With r2SCAN+D3(BJ)-ATM, we obtain for Sc3Al3P2O6 (space group #12) an effective mass of electrons of 1.87 m_e.

Calculations on NaAgPtBr6 (space group #149) with r2SCAN+rVV10 (remark: doubtful) yield a hole eff. mass (directional harmonic avg.) of 1.411 m_e.

With HSE03, we obtain for Ti2CGe MAX phase (space group P63/mmc) (+1.5% biaxial strain in the (10-10) plane) a computed energy gap of 0.00 eV. Measurements on unstrained Ti2CGe (P63/mmc) find a band gap of 0 eV (a metal, no gap).

With vdW-DF-cx, we obtain for MgCdZn3Se5 (space group #160) (at the lattice parameters of MgCdZn3S5) a computed energy gap of 1.45 eV.

With PBEsol, we obtain for HgS (mercuric sulfide) (space group #136) (remark: without LO-TO splitting) a maximum zone-center phonon frequency (no LO-TO splitting) of 294 cm⁻¹. In experiments on HgS (cinnabar, P3121), the highest zone-centre phonon is 347.6 cm⁻¹ (powder, Raman spectroscopy).

Calculations on KInO2 (space group #33) with r2SCAN yield a formation energy from the elements of -1.70 eV atom⁻¹.

With HSE06, we obtain for In4Ga2P3As3 (space group #25) (at the lattice parameters of In4Ga2P3Sb3) a computed energy gap of 0.24 eV.

With AM05, we obtain for MgRh2Si (space group #225) a near-Fermi-level density of states (DOS, window half-width ≈ 0.2 eV) of 0.346 states/eV per atom and an average Fermi velocity of 4.433 10⁵ m/s.

Calculations on Mg4NiRh (space group #65) (-3% (010) biaxial strain) with PBEsol yield a lowest ω_opt(Γ) (< 0 if imaginary) of 129.1 cm⁻¹.

With HSE06, we obtain for SiSn (space group I212121) a computed energy gap of 0.75 eV.

With HSE12, we obtain for NbOsBi (space group #216) (at the lattice parameters of NbOsSb) a computed energy gap of 1.24 eV.

With MACE-MPA-0 (machine-learned potential), we obtain for Mg3CdO4 (space group #44) an atomic volume of 12.5 Å3/atom.

With HSE06, we obtain for A15 Nb3Si (space group Pm-3n) a computed energy gap of 0.00 eV. As measured, Nb3Si (Pm-3n) has a band gap of 0 eV (A15, a metal, no gap).

Calculations on Cd4S3O (space group #215) with r2SCAN+rVV10 (remark: doubtful: it includes the strain energy of another functional's geometry) yield a mixing enthalpy with respect to F-43m CdS and F-43m CdO of 39.23 meV per atom.

With GLLB-SC, we obtain for CaMg2Sb2 (space group #12) a computed energy gap of 1.71 eV.

Calculations on BaCaLaNbO6 (space group #8) with HSE06 yield a computed energy gap of 4.93 eV.